Computed values

DFT-HSE06 gives ordered PbS₀.₂Se₀.₈(100) (#71) (8.7 Å film) an ionization energy of 5.20 eV.
DFT-PBE gives TiSi (Cmmm) a lattice constant a of 3.657 Å, a lattice parameter b of 4.189 Å, a length of lattice vector c of 3.811 Å, a D_calc of 4.320 g/cm³, an average nearest-neighbour interatomic distance of 2.641 Å and a minimum atomic pair distance r_min of 2.641 Å. In the lab, TiSi (Pnma) shows a density of 4.32 g/cm³ (X-ray).
DFT-PBE gives N substituting for O in wurtzite ZnO (P63mc) (1 in 18) a total spin moment ms of the cell of 0.999 μB and a maximum local spin moment of 0.301 μB.
MACE-MPA-0 (machine-learned potential) gives NiAs-type SnCu an atomic volume of 19.4 Å³/atom. Experiment gives it a volume of 19.33 Å³/atom (diffraction).
PW91 predicts that LaVN₂F₂(110) (#74) (8.0 Å film) has an ionization energy of 5.28 eV.
MACE-MPA-0 (machine-learned potential) gives TiGeN₂O (#9) a ΔHf of -1.23 eV per atom.
DFT (LDA) predicts that beta-MgCl₂ has an orientationally averaged effective hole mass (harmonic average) of 1.142 m_0.
PET-OMat-S (machine-learned potential) predicts that CuCrAsBr (#160) has a Hill-averaged shear modulus GH of 17.44 GPa, an aggregate Young's modulus Y (VRH) of 46.91 GPa, a C11 of 71.07 GPa, a C12 of 33.82 GPa, a C13 of 41.15 GPa and a C33 of 84.59 GPa.